DFT results

HSE06 predicts that a neutral O vacancy in LaZrNO2 in Pnma (40-atom cell, from the pure elements) has an energy of formation of 6.45 eV.

r²SCAN+rVV10 gives an YNi2Zn4(100) slab in I4/mmm, no. 139 (9.5 Å thick film) a work function Φ of 4.15 eV.

PBEsol gives MnPt5P in P4/mmm, no. 123 an average DOS within approximately ±0.4 eV of the Fermi level of 0.470 states/eV per atom, a spin polarization P close to the Fermi level of 38.45 %, a maximum spin magnetic moment on a single atom of 3.849 μ_B and a μ_orb of the most magnetic element of 0.018 μ_B. In experiments on it, the ordered moment is 3.051 μB (for Mn, 9 K, powder neutron diffraction).

vdW-DF2 predicts that Ga4Se3S in Cm, no. 8 (remark: doubtful: it includes the strain energy of another functional's geometry) has an energy of mixing ΔE_mix (reference states: GaSe and GaS, both in space group P63/mmc) of 5.953 meV/atom.